Relaxed structures from a DFT study of Au on La's site in La2O3 (P-3m1)

They can include metastable forms and reference structures, such as a clean host or a free molecule. Learned potentials proposed many of the starting structures, and made any amorphous part.

A periodic cell (AuLa47O72, charge +1, atomic moments summing to 0.9 μB), relaxed in r2SCAN:
120
Lattice="-11.8058 -6.8161 0 0 -13.6322 0 -7.8705 0 12.2532" pbc="T T T"
O -9.965 -17.125 0.176
La -5.882 -14.757 1.49
La -9.784 -14.685 1.469
La -11.812 -11.371 1.488
La -7.853 -11.351 1.483
La -3.928 -11.338 1.484
La -9.862 -8.023 1.474
La -5.92 -7.966 1.489
La -2.035 -7.935 1.469
La -7.767 -4.555 1.472
La -3.916 -4.538 1.48
La -1.944 -1.117 1.48
Au -10.934 -17.681 1.9
O -11.849 -15.918 1.983
O -9.859 -5.72 2.002
O -7.858 -15.909 2.12
O -5.894 -12.497 2.145
O -2.066 -12.539 2.087
O -3.923 -2.269 2.137
O -9.826 -12.472 2.156
O -11.814 -9.114 2.183
O -7.88 -9.1 2.162
O -3.956 -9.073 2.185
O -5.869 -5.694 2.155
O -1.974 -5.676 2.155
O -11.714 -18.128 3.709
O -13.757 -14.764 3.911
O -9.85 -14.764 3.884
O -5.913 -14.782 3.936
O -7.857 -11.368 3.94
O -9.839 -7.947 3.922
O -7.872 -4.579 3.894
O -3.934 -4.539 3.938
O -11.8 -11.367 3.957
O -3.932 -11.349 3.952
O -5.914 -7.963 3.957
O -13.77 -7.936 3.953
La -13.729 -19.27 4.467
La -11.811 -15.863 4.618
La -7.886 -15.925 4.574
La -13.774 -12.488 4.594
La -9.824 -12.491 4.604
La -5.894 -12.506 4.595
La -11.811 -9.091 4.602
La -7.876 -9.102 4.602
La -3.93 -9.077 4.603
La -9.811 -5.713 4.625
La -5.883 -5.694 4.604
La -3.932 -2.271 4.585
O -13.645 -17.053 6.003
O -9.88 -17.073 6.038
O -11.79 -6.693 6.025
O -11.797 -13.678 6.088
O -7.89 -13.646 6.098
O -3.977 -13.629 6.132
O -13.783 -10.222 6.087
O -9.818 -10.222 6.113
O -7.909 -6.823 6.105
O -3.929 -6.838 6.093
O -5.933 -3.449 6.099
O -5.915 -10.237 6.156
La -15.806 -18.225 7.636
La -13.768 -14.77 7.605
La -9.852 -14.761 7.62
La -15.752 -11.381 7.609
La -11.808 -11.353 7.605
La -9.819 -7.951 7.63
La -5.91 -8.007 7.648
La -13.816 -7.935 7.568
La -11.831 -4.551 7.615
La -7.862 -4.57 7.606
La -5.92 -1.148 7.61
La -7.888 -11.366 7.653
O -13.776 -12.509 8.248
O -15.746 -9.104 8.244
O -11.824 -9.06 8.213
O -7.892 -2.295 8.248
O -15.723 -15.939 8.273
O -11.817 -15.91 8.273
O -9.851 -12.496 8.291
O -5.942 -12.517 8.322
O -7.88 -9.102 8.325
O -13.823 -5.668 8.284
O -9.847 -5.674 8.267
O -5.905 -5.739 8.277
O -9.87 -14.767 10.034
O -15.758 -11.38 10.049
O -11.829 -11.366 10.019
O -17.705 -7.975 10.045
O -13.799 -7.945 10.018
O -9.842 -7.945 10.049
O -7.86 -4.581 10.039
O -15.822 -18.181 10.145
O -17.72 -14.849 10.144
O -13.792 -14.774 10.051
O -7.904 -11.376 10.127
O -11.835 -4.557 10.07
La -15.697 -15.901 10.71
La -11.802 -15.906 10.717
La -17.718 -12.525 10.717
La -13.769 -12.492 10.71
La -15.747 -9.105 10.705
La -11.845 -9.081 10.677
La -13.804 -5.69 10.718
La -9.851 -5.673 10.714
La -7.895 -2.3 10.693
La -17.781 -19.378 10.802
La -9.873 -12.512 10.766
La -7.94 -9.115 10.803
O -10.116 -10.078 12.086
O -7.891 -0.302 12.081
O -11.839 -13.645 12.167
O -17.713 -10.227 12.25
O -13.808 -10.209 12.211
O -15.71 -6.857 12.241
O -11.803 -6.833 12.242
O -7.87 -6.781 12.238
O -13.795 -3.427 12.241
O -9.844 -3.448 12.197
O -15.756 -13.642 12.25

A periodic cell (AuLa47O72, charge +3, atomic moments summing to 0.9 μB), relaxed in r2SCAN with forces of up to 0.14 eV/Å left:
120
Lattice="-11.8058 -6.8161 0 0 -13.6322 0 -7.8705 0 12.2532" pbc="T T T"
O -5.902 -17.02 0.012
O -11.795 -13.572 0.005
O -7.876 -13.597 0.021
O -9.861 -10.191 0.016
O -7.836 -6.824 0.017
O -5.852 -10.252 0.055
O -1.944 -3.338 0.055
O -9.932 -17.104 0.221
O -3.758 -13.499 0.157
O -0.7 -12.807 0.719
La -3.993 -11.254 1.406
La -9.781 -14.67 1.511
La -5.884 -14.724 1.53
La -11.8 -11.364 1.532
La -7.847 -11.355 1.525
La -9.785 -8.033 1.54
La -5.911 -7.936 1.513
La -2.021 -7.947 1.475
La -3.928 -4.558 1.513
La -7.769 -4.525 1.506
La -2.01 -1.277 1.463
Au -10.952 -17.685 1.911
O -11.835 -15.913 2.005
O -9.864 -5.721 2.015
O -7.84 -15.87 2.15
O -9.821 -12.452 2.204
O -5.884 -12.462 2.168
O -11.801 -9.078 2.183
O -7.861 -9.095 2.191
O -3.962 -9.044 2.196
O -5.875 -5.678 2.186
O -1.971 -5.676 2.167
O -3.947 -2.286 2.172
O -11.866 -18.195 3.644
O -3.756 -11.414 3.803
O -13.788 -7.779 3.826
O -13.744 -14.768 3.918
O -9.85 -14.75 3.925
O -9.818 -7.936 3.937
O -7.884 -4.548 3.92
O -5.896 -14.739 3.968
O -7.829 -11.362 3.991
O -11.813 -11.33 4.002
O -5.903 -7.953 3.976
O -3.93 -4.522 3.97
La -11.804 -15.876 4.623
La -7.869 -15.897 4.598
La -13.786 -12.5 4.602
La -9.822 -12.461 4.638
La -5.82 -12.46 4.59
La -7.859 -9.086 4.646
La -3.913 -9.083 4.597
La -11.826 -9.033 4.599
La -9.84 -5.682 4.617
La -5.889 -5.687 4.628
La -3.916 -2.244 4.611
La -13.735 -19.268 4.828
O -9.943 -17.087 6.039
O -11.791 -6.678 6.023
O -15.68 -20.358 6.11
O -13.67 -17.046 6.074
O -11.812 -13.687 6.117
O -5.78 -10.251 6.123
O -9.815 -10.179 6.113
O -13.807 -10.084 6.086
O -7.913 -6.788 6.116
O -3.922 -6.843 6.1
O -5.922 -3.404 6.125
O -7.869 -13.645 6.18
La -13.737 -14.71 7.631
La -9.841 -14.707 7.648
La -7.861 -11.358 7.649
La -15.789 -11.322 7.616
La -11.829 -11.292 7.571
La -9.79 -7.951 7.636
La -7.866 -4.58 7.607
La -5.967 -1.108 7.637
La -15.755 -18.147 7.703
La -5.865 -7.979 7.669
La -13.827 -7.934 7.671
La -11.769 -4.502 7.686
O -13.812 -12.445 8.234
O -11.813 -9.019 8.229
O -15.674 -15.869 8.345
O -11.779 -15.863 8.347
O -5.885 -12.481 8.347
O -9.87 -12.437 8.253
O -7.835 -9.097 8.307
O -15.809 -9.046 8.301
O -9.835 -5.677 8.305
O -5.902 -5.718 8.296
O -13.768 -5.637 8.311
O -7.906 -2.301 8.28
O -11.884 -11.318 9.981
O -13.719 -14.69 10.134
O -9.803 -14.694 10.145
O -7.876 -11.36 10.115
O -15.774 -11.321 10.077
O -13.838 -7.925 10.079
O -9.799 -7.944 10.071
O -7.866 -4.572 10.057
O -11.778 -4.508 10.133
O -15.769 -18.121 10.174
O -17.702 -14.833 10.178
O -17.789 -7.904 10.155
La -11.775 -15.885 10.743
La -17.72 -12.519 10.745
La -13.824 -12.408 10.69
La -9.937 -12.358 10.703
La -15.8 -9.042 10.74
La -11.82 -9.035 10.694
La -9.825 -5.71 10.745
La -7.888 -2.366 10.684
La -17.697 -19.268 10.78
La -15.646 -15.832 10.761
La -7.914 -9.109 10.819
La -13.764 -5.663 10.756
O -10.169 -10.128 12.115
O -11.802 -6.808 12.243
O -7.885 -0.102 12.22

A periodic cell (AuLa23O36, charge +3, net moment 1 μB), relaxed in HSE06 with forces of up to 0.30 eV/Å left:
60
Lattice="7.8705 0 -6.1266 -3.9353 6.8161 -6.1266 3.9353 6.8161 6.1266" pbc="T T T"
O 3.897 9.07 -8.603
O 1.86 5.83 -8.471
O 5.865 5.665 -8.321
La 3.842 4.584 -7.697
La 5.866 7.864 -7.618
La 1.976 7.936 -7.465
O 5.485 3.545 -6.232
O 3.896 6.918 -6.212
O 2.022 10.079 -6.159
O 0.164 6.852 -6.098
O 7.698 6.859 -6.13
O 5.726 10.223 -6.096
O 7.836 13.544 -6.145
O 2.025 3.494 -6.014
O 7.137 0.752 -5.403
La 3.831 2.425 -4.706
La 5.753 12.315 -4.671
La -1.977 5.56 -4.562
La 5.858 5.662 -4.613
La 0.08 9.038 -4.557
La 7.773 9.051 -4.624
La 1.906 5.642 -4.473
La 3.883 9.061 -4.523
Au 8.755 2.74 -4.195
O 7.874 4.511 -4.105
O -2.002 7.886 -4.084
O 7.801 11.348 -4.028
O -0.043 4.525 -3.86
O 5.816 7.906 -3.916
O 3.819 11.335 -3.895
O 3.913 4.628 -3.842
O 1.967 7.893 -3.814
O 4.023 2.253 -2.25
O -0.053 9.049 -2.153
O 7.746 9.094 -2.228
O -0.039 2.252 -2.105
O 5.969 5.66 -2.102
O 9.823 5.703 -2.129
O 1.902 12.593 -2.07
O 1.922 5.584 -1.955
O 3.907 9.111 -2.049
La -0.005 11.272 -1.564
La 2.004 1.224 -1.536
La 7.879 4.481 -1.534
La 4.01 4.551 -1.492
La 5.834 7.955 -1.517
La 9.693 8.07 -1.543
La 3.883 11.42 -1.489
La -0.112 4.5 -1.377
La 1.934 7.917 -1.431
O 1.925 10.296 0.001
O 3.946 6.779 0.082
O 8.004 6.951 0.196
O 1.906 3.286 0.257
La 2.054 5.745 1.552
La 5.882 5.771 1.574
La 3.901 9.107 1.563
O 1.907 7.984 2.14
O 3.977 4.523 2.185
O 5.877 8.023 2.195

A periodic cell (AuLa23O36, charge -1, net moment 1 μB), relaxed in HSE06:
60
Lattice="7.8705 0 -6.1266 -3.9353 6.8161 -6.1266 3.9353 6.8161 6.1266" pbc="T T T"
O 1.979 5.674 -8.303
O 5.928 5.732 -8.344
O 3.965 9.115 -8.198
La 1.968 7.942 -7.744
La 5.947 7.954 -7.655
La 3.967 4.535 -7.648
O 5.675 3.588 -6.284
O 0.044 6.75 -6.118
O 4.004 6.797 -6.112
O 5.963 10.168 -6.146
O 1.979 10.252 -6.089
La 0.091 9.118 -4.66
La 3.967 9.08 -4.654
La 3.938 2.275 -4.575
La -1.981 5.65 -4.639
La 1.916 5.67 -4.609
La 5.826 5.656 -4.632
La 7.874 9.066 -4.6
La 5.961 12.524 -4.617
Au 8.712 2.782 -4.192
O -1.951 7.931 -4.12
O 7.832 4.601 -4.045
O 2 7.942 -3.989
O 5.903 7.931 -3.953
O 3.981 11.353 -3.996
O 5.729 1.056 -3.945
O -0.02 4.52 -3.916
O 3.882 4.542 -3.915
O 7.897 11.33 -3.946
O 0.018 9.056 -2.262
O 1.921 5.689 -2.153
O 5.876 5.666 -2.171
O 9.792 5.694 -2.199
O 7.857 9.048 -2.166
O 3.941 9.085 -2.212
O 2.016 12.484 -2.191
O 0.004 2.27 -2.1
O 3.898 2.278 -2.091
La 3.894 4.558 -1.503
La 7.851 4.59 -1.507
La 1.975 7.964 -1.536
La 5.9 7.951 -1.525
La 3.966 11.348 -1.538
La -0.012 11.363 -1.535
La 1.919 1.092 -1.435
La -0.049 4.527 -1.442
La 9.85 7.969 -1.433
O -0.002 13.336 -0.18
O 2.057 3.516 -0.012
O 7.824 6.783 -0.048
O 0.001 6.898 -0.016
O 3.897 6.854 0.006
O 1.979 10.189 -0.006
O 5.831 10.218 0.008
La 5.953 5.692 1.53
La 2.013 5.755 1.523
La 3.949 9.095 1.54
O 3.962 4.581 2.147
O 1.993 7.979 2.227
O 5.896 7.955 2.212

A periodic cell (AuLa23O36, charge -3, net moment 1 μB), relaxed in HSE06:
60
Lattice="7.8705 0 -6.1266 -3.9353 6.8161 -6.1266 3.9353 6.8161 6.1266" pbc="T T T"
O 1.96 5.64 -8.32
O 5.961 5.674 -8.21
La 1.93 7.902 -7.667
La 5.991 7.946 -7.664
La 3.942 4.517 -7.617
O 3.948 9.094 -7.465
O 5.496 3.448 -6.207
O -0.002 6.755 -6.172
O 3.87 6.553 -6.039
O 6.188 10.297 -6.037
Au 7.909 2.298 -5.141
La 3.946 9.094 -4.802
La 3.967 2.238 -4.562
La 5.856 5.603 -4.623
La -1.936 5.724 -4.561
La 1.972 5.693 -4.638
La 7.883 9.086 -4.635
La -0.031 9.186 -4.624
La 6.018 12.495 -4.623
O 5.874 7.927 -4.088
O 1.972 8.009 -4.088
O 3.995 11.346 -4.089
O 0.015 4.533 -3.923
O 3.897 4.497 -3.898
O 7.952 11.348 -3.894
O 5.785 1.042 -3.846
O 7.857 4.715 -3.842
O -1.8 7.895 -3.844
O 3.946 9.095 -2.294
O 0.012 2.28 -2.198
O 5.881 5.73 -2.196
O 1.943 5.753 -2.241
O 7.842 9.029 -2.238
O 0.064 9.102 -2.196
O 2.054 12.502 -2.238
O 3.908 2.245 -2.084
O 9.838 5.737 -2.082
La 2.008 7.981 -1.564
La 5.879 7.972 -1.563
La 3.954 11.329 -1.568
La 1.931 1.096 -1.459
La 0.075 4.535 -1.458
La 3.922 4.572 -1.492
La 7.853 4.624 -1.536
La 9.835 8.026 -1.453
La 0.041 11.379 -1.489
O 2.22 3.761 -0.081
O 3.959 6.921 -0.051
O 2.059 10.17 -0.051
O 5.82 10.194 -0.053
O 0.181 13.256 -0.078
O 0.079 6.847 -0.046
O 7.828 6.867 -0.048
O 5.72 3.619 0.083
La 5.923 5.689 1.49
La 3.946 9.094 1.512
La 1.933 5.69 1.568
O 3.926 4.62 2.231
O 1.994 7.973 2.208
O 5.895 7.963 2.203

A periodic cell (AuLa23O36, charge +1, net moment 1 μB), relaxed in HSE06 with forces of up to 0.13 eV/Å left:
60
Lattice="7.8705 0 -6.1266 -3.9353 6.8161 -6.1266 3.9353 6.8161 6.1266" pbc="T T T"
O 4.016 9.131 -8.553
O 2.001 5.722 -8.26
O 5.92 5.673 -8.305
La 3.894 4.606 -7.662
La 1.976 8.018 -7.75
La 5.954 7.948 -7.631
O 5.719 3.472 -6.205
O 5.862 10.148 -6.227
O 2.127 10.177 -6.206
O 1.962 3.445 -6.093
O 0.049 6.761 -6.076
O 4.074 6.91 -6.15
O 7.832 6.93 -6.116
La 0.118 9.038 -4.666
La -1.988 5.609 -4.628
La 1.928 5.67 -4.595
La 5.874 5.793 -4.602
La 3.991 9.115 -4.598
La 7.912 9.096 -4.576
La 5.933 12.588 -4.614
La 3.86 2.307 -4.502
Au 8.735 2.756 -4.223
O 7.788 4.487 -4.223
O -1.986 7.922 -4.123
O 3.988 11.382 -3.952
O 5.662 1.104 -3.916
O 0.001 4.536 -3.909
O 3.947 4.603 -3.921
O 2.036 7.922 -3.95
O 5.947 7.998 -3.883
O 7.853 11.364 -3.918
O 9.785 5.636 -2.311
O 0.03 9.029 -2.279
O 5.937 5.705 -2.191
O 1.99 12.479 -2.178
O -0.02 2.271 -2.122
O 1.958 5.63 -2.061
O 3.951 9.107 -2.133
O 7.936 9.12 -2.093
O 3.845 2.332 -2.014
La -0.023 11.339 -1.589
La -0.019 4.526 -1.475
La 4.011 4.615 -1.523
La 7.88 4.56 -1.493
La 9.871 7.861 -1.478
La 1.991 7.96 -1.52
La 5.945 7.994 -1.478
La 3.956 11.38 -1.521
La 1.869 1.079 -1.413
O -0.091 13.318 -0.219
O 7.875 6.734 -0.07
O 3.942 6.838 0.009
O 1.937 10.213 0.048
O 1.812 3.299 0.198
La 2.023 5.742 1.457
La 5.957 5.698 1.546
La 3.934 9.094 1.546
O 3.978 4.524 2.036
O 1.99 7.943 2.199
O 5.877 7.947 2.226

A periodic cell (AuLa23O36, charge +4), relaxed in DD-RSH-CAM with forces of up to 0.23 eV/Å left:
60
Lattice="7.8705 0 -6.1266 -3.9353 6.8161 -6.1266 3.9353 6.8161 6.1266" pbc="T T T"
O 5.405 8.086 -9.905
O 5.87 5.468 -8.328
O 1.775 5.812 -8.293
La 3.716 4.657 -7.7
La 5.908 7.622 -7.542
La 1.849 8.038 -7.493
O 5.185 9.7 -6.581
O 3.828 6.941 -6.398
O 2.062 3.453 -6.182
O 7.786 6.508 -6.176
O -0.183 6.993 -6.127
O 6.129 10.581 -5.951
O 7.79 0.547 -5.936
O 6.423 3.134 -5.945
Au 7.859 2.248 -4.832
La 3.982 2.299 -4.604
La -2.044 5.62 -4.614
La 1.977 5.611 -4.614
La 7.904 9.167 -4.562
La 6.119 5.583 -4.549
La -0.259 8.898 -4.513
La 3.863 9.064 -4.541
La 5.851 12.727 -4.505
O -0.02 4.556 -4.092
O 4.078 4.583 -4.093
O 1.887 7.897 -3.975
O 5.922 7.964 -4.017
O 3.884 11.374 -3.974
O 7.738 11.477 -3.965
O 6.305 1.463 -3.768
O 7.922 4.037 -3.803
O 0.004 2.221 -2.406
O 9.932 5.689 -2.251
O 3.87 2.329 -2.225
O 2.025 5.538 -2.196
O 6.05 5.769 -2.218
O 7.929 9.175 -2.171
O 1.828 12.498 -2.208
O -0.08 8.881 -2.132
O 3.881 9.067 -2.074
La 0.009 11.165 -1.652
La 1.92 1.145 -1.597
La 0.016 4.413 -1.592
La 4.131 4.612 -1.61
La 9.894 7.967 -1.6
La 5.948 8.052 -1.562
La 3.812 11.381 -1.551
La 1.958 7.792 -1.543
La 7.939 4.72 -1.387
O 6.049 3.417 -0.28
O 3.911 6.627 -0.027
O 8.089 6.848 -0.024
O 1.793 10.381 0.02
O 1.501 3.032 0.184
La 3.939 9.056 1.412
La 1.981 5.597 1.509
La 5.833 5.661 1.498
O 3.907 4.349 2.046
O 1.929 7.888 2.01
O 5.967 7.936 2.02

A periodic cell (AuLa23O36, charge +3, net moment 1 μB), relaxed in DD-RSH-CAM:
60
Lattice="7.8705 0 -6.1266 -3.9353 6.8161 -6.1266 3.9353 6.8161 6.1266" pbc="T T T"
O 3.914 9.081 -8.595
O 1.853 5.825 -8.471
O 5.862 5.665 -8.322
La 3.839 4.586 -7.697
La 5.862 7.863 -7.619
La 1.968 7.935 -7.458
O 5.471 3.551 -6.235
O 3.889 6.933 -6.219
O 2.016 10.065 -6.162
O 0.171 6.863 -6.1
O 7.687 6.859 -6.131
O 5.724 10.24 -6.086
O 2.022 3.494 -6.008
O 7.164 0.711 -5.42
La 3.81 2.437 -4.715
La 5.748 12.304 -4.665
La -1.978 5.561 -4.552
La 5.868 5.657 -4.612
La 0.083 9.035 -4.553
La 7.769 9.053 -4.617
La 1.899 5.646 -4.472
La 3.88 9.06 -4.527
Au 8.764 2.74 -4.183
O 7.887 4.505 -4.099
O -1.997 7.894 -4.066
O 7.806 11.348 -4.023
O -0.046 4.523 -3.858
O 5.814 7.902 -3.918
O 3.81 11.335 -3.898
O 3.913 4.642 -3.846
O 1.969 7.892 -3.806
O 4.017 2.258 -2.262
O 7.743 9.092 -2.227
O -0.044 2.253 -2.105
O 5.97 5.656 -2.107
O 9.83 5.701 -2.133
O -0.049 9.05 -2.147
O 3.908 9.106 -2.055
O 1.908 12.6 -2.079
O 1.921 5.583 -1.96
La 0.007 11.268 -1.57
La 2.008 1.232 -1.543
La 4.011 4.549 -1.506
La 7.885 4.478 -1.548
La 5.83 7.95 -1.528
La 9.685 8.068 -1.541
La 3.881 11.415 -1.495
La -0.112 4.505 -1.389
La 1.934 7.915 -1.433
O 1.934 10.307 0.002
O -0.015 13.526 -0.025
O 3.944 6.771 0.078
O 8.026 6.963 0.209
O 1.904 3.276 0.279
La 2.053 5.745 1.552
La 5.878 5.779 1.576
La 3.89 9.108 1.566
O 1.902 7.984 2.147
O 3.979 4.528 2.188
O 5.862 8.024 2.197

A periodic cell (AuLa23O36, charge +2), relaxed in DD-RSH-CAM with forces of up to 0.23 eV/Å left:
60
Lattice="7.8705 0 -6.1266 -3.9353 6.8161 -6.1266 3.9353 6.8161 6.1266" pbc="T T T"
O 3.914 9.082 -8.59
O 1.882 5.838 -8.466
O 5.835 5.696 -8.319
La 3.846 4.562 -7.685
La 5.879 7.904 -7.608
La 1.977 7.943 -7.463
O 5.46 3.626 -6.177
O 3.893 6.958 -6.186
O 2.02 10.076 -6.155
O 0.188 6.878 -6.094
O 7.698 6.87 -6.127
O 5.737 10.23 -6.113
O 2.033 3.509 -5.988
O 7.02 0.675 -5.445
La 3.801 2.447 -4.698
La 5.826 12.344 -4.698
La -2.049 5.61 -4.574
La 5.846 5.643 -4.621
La 7.821 9.02 -4.572
La 1.88 5.667 -4.467
La 0.093 9.065 -4.545
La 3.913 9.075 -4.514
Au 8.736 2.724 -4.205
O 7.863 4.492 -4.131
O -1.967 7.917 -4.046
O 7.811 11.296 -3.985
O -0.077 4.563 -3.872
O 5.845 7.911 -3.904
O 3.847 11.342 -3.901
O 3.876 4.628 -3.837
O 1.985 7.916 -3.801
O 4.007 2.248 -2.252
O 9.779 5.663 -2.189
O 7.808 9.05 -2.169
O -0.043 2.295 -2.11
O 5.937 5.63 -2.146
O -0.031 9.065 -2.149
O 1.945 12.591 -2.099
O 1.901 5.601 -1.959
O 3.94 9.12 -2.045
La -0.003 11.317 -1.556
La 1.962 1.214 -1.512
La 3.986 4.547 -1.498
La 7.866 4.486 -1.539
La 5.871 7.916 -1.512
La 3.905 11.427 -1.516
La -0.136 4.54 -1.401
La 1.958 7.948 -1.429
La 9.785 7.971 -1.447
O -0.043 13.406 -0.118
O 3.955 6.756 0.035
O 1.937 10.291 0.002
O 7.866 6.855 0.137
O 1.904 3.266 0.27
La 2.044 5.723 1.539
La 5.918 5.785 1.567
La 3.887 9.141 1.572
O 1.953 7.954 2.137
O 3.984 4.545 2.181
O 5.853 8.038 2.204

A periodic cell (AuLa23O36), relaxed in DD-RSH-CAM with forces of up to 0.10 eV/Å left:
60
Lattice="7.8705 0 -6.1266 -3.9353 6.8161 -6.1266 3.9353 6.8161 6.1266" pbc="T T T"
O 4.025 9.146 -8.534
O 5.916 5.732 -8.376
O 1.97 5.715 -8.279
La 1.981 7.985 -7.761
La 3.957 4.551 -7.66
La 5.942 7.946 -7.637
O 5.662 3.647 -6.276
O 4.056 6.928 -6.182
O 5.861 10.137 -6.221
O 2.098 10.169 -6.166
O 1.918 3.432 -6.089
O 0.033 6.773 -6.07
O 7.83 6.889 -6.128
La 0.124 9.056 -4.651
La 3.915 2.328 -4.559
La -2.01 5.637 -4.645
La 1.886 5.647 -4.576
La 5.864 5.677 -4.635
La 3.976 9.075 -4.619
La 7.882 9.068 -4.584
La 5.938 12.55 -4.595
Au 8.746 2.795 -4.185
O 7.87 4.552 -4.066
O -1.987 7.968 -4.128
O 7.863 11.331 -3.951
O 3.985 11.358 -3.968
O 5.66 1.071 -3.925
O -0.033 4.521 -3.911
O 3.904 4.596 -3.903
O 2.015 7.903 -3.945
O 5.917 7.937 -3.925
O 0.025 9.033 -2.273
O 5.913 5.66 -2.183
O 9.821 5.685 -2.245
O 3.946 9.086 -2.166
O 7.872 9.056 -2.161
O 2.009 12.489 -2.194
O -0.007 2.263 -2.112
O 1.927 5.63 -2.067
O 3.865 2.333 -2.02
La -0.001 11.347 -1.562
La 3.967 4.609 -1.524
La 7.896 4.585 -1.485
La 9.843 7.948 -1.457
La 1.975 7.954 -1.522
La 5.922 7.953 -1.523
La 3.97 11.359 -1.532
La 1.9 1.08 -1.441
La -0.104 4.518 -1.448
O -0.009 13.308 -0.187
O 7.851 6.748 -0.073
O 3.921 6.829 0.006
O 1.947 10.203 0.009
O 1.812 3.349 0.255
La 5.974 5.709 1.545
La 2.043 5.77 1.51
La 3.952 9.1 1.549
O 3.988 4.544 2.076
O 1.991 7.977 2.209
O 5.907 7.962 2.21

A periodic cell (AuLa23O36, charge -1, net moment 1 μB), relaxed in DD-RSH-CAM with forces of up to 0.14 eV/Å left:
60
Lattice="7.8705 0 -6.1266 -3.9353 6.8161 -6.1266 3.9353 6.8161 6.1266" pbc="T T T"
O 1.979 5.678 -8.299
O 5.93 5.733 -8.344
O 3.969 9.118 -8.203
La 1.964 7.944 -7.755
La 3.967 4.534 -7.655
La 5.948 7.96 -7.658
O 5.663 3.598 -6.285
O 0.039 6.747 -6.116
O 4.007 6.793 -6.114
O 5.973 10.171 -6.144
O 1.974 10.252 -6.088
La 3.931 2.276 -4.567
La -1.98 5.653 -4.627
La 1.917 5.668 -4.605
La 5.826 5.658 -4.627
La 0.093 9.117 -4.648
La 3.968 9.076 -4.65
La 7.873 9.068 -4.594
La 5.959 12.524 -4.602
Au 8.718 2.785 -4.195
O -1.94 7.937 -4.106
O 7.839 4.606 -4.037
O 2.003 7.937 -3.989
O 5.904 7.931 -3.956
O 3.983 11.348 -3.997
O 5.708 1.05 -3.939
O -0.019 4.523 -3.912
O 3.884 4.54 -3.915
O 7.899 11.333 -3.944
O 0.02 9.055 -2.26
O 1.924 5.684 -2.155
O 5.875 5.664 -2.177
O 9.792 5.696 -2.197
O 7.858 9.043 -2.169
O 3.941 9.08 -2.217
O 2.025 12.492 -2.193
O 0.004 2.273 -2.1
O 3.894 2.283 -2.09
La -0.049 4.529 -1.451
La 3.9 4.56 -1.513
La 7.848 4.591 -1.518
La 5.899 7.946 -1.539
La 1.971 7.963 -1.544
La 3.971 11.344 -1.548
La -0.005 11.369 -1.547
La 1.919 1.096 -1.446
La 9.854 7.969 -1.442
O 0.003 13.32 -0.177
O 7.819 6.78 -0.053
O 2.054 3.518 0.005
O 0.004 6.898 -0.017
O 3.89 6.855 0.006
O 1.982 10.187 -0.008
O 5.823 10.212 0.007
La 5.953 5.686 1.536
La 2.01 5.754 1.533
La 3.945 9.099 1.548
O 3.962 4.582 2.146
O 1.992 7.981 2.232
O 5.893 7.955 2.212

A periodic cell (AuLa23O36, charge -2), relaxed in DD-RSH-CAM with forces of up to 0.17 eV/Å left:
60
Lattice="7.8705 0 -6.1266 -3.9353 6.8161 -6.1266 3.9353 6.8161 6.1266" pbc="T T T"
O 1.951 5.615 -8.323
O 5.949 5.713 -8.3
La 1.908 7.864 -7.703
La 5.964 7.935 -7.654
La 3.958 4.486 -7.646
O 3.902 9.059 -7.309
O 5.598 3.446 -6.282
O -0.021 6.749 -6.169
O 6.209 10.288 -6.09
O 3.914 6.46 -6.045
La 3.94 9.074 -4.789
La 5.79 5.602 -4.651
La 1.953 5.652 -4.662
La 0.016 9.181 -4.67
La 3.981 2.208 -4.576
La -1.963 5.652 -4.62
La 7.867 9.078 -4.636
La 5.999 12.485 -4.62
Au 8.648 2.717 -4.067
O 5.856 7.918 -4.088
O 1.969 7.982 -4.124
O 3.971 11.318 -4.096
O 7.789 4.53 -3.974
O -1.986 7.907 -3.995
O 5.795 1.031 -3.876
O -0.016 4.499 -3.943
O 3.881 4.458 -3.922
O 7.947 11.335 -3.92
O 1.915 5.749 -2.28
O 0.012 9.046 -2.272
O 3.918 9.062 -2.27
O 5.898 5.695 -2.225
O 9.75 5.692 -2.191
O 7.831 8.998 -2.238
O 2.03 12.479 -2.24
O 3.916 2.216 -2.124
O -0.002 2.258 -2.127
La 1.97 7.959 -1.613
La 5.869 7.952 -1.6
La 3.942 11.305 -1.598
La 1.929 1.087 -1.497
La 0.04 4.522 -1.501
La 3.881 4.544 -1.526
La 7.827 4.599 -1.517
La 9.833 7.97 -1.475
La -0.021 11.374 -1.533
O 2.138 3.679 -0.217
O 0.041 13.312 -0.165
O 7.846 6.792 -0.056
O 5.792 10.165 -0.064
O 0.028 6.846 -0.05
O 3.895 6.877 -0.032
O 1.999 10.175 -0.04
O 5.643 3.621 0.091
La 1.954 5.707 1.516
La 5.897 5.669 1.499
La 3.944 9.07 1.515
O 3.892 4.606 2.188
O 1.991 7.953 2.197
O 5.891 7.953 2.191
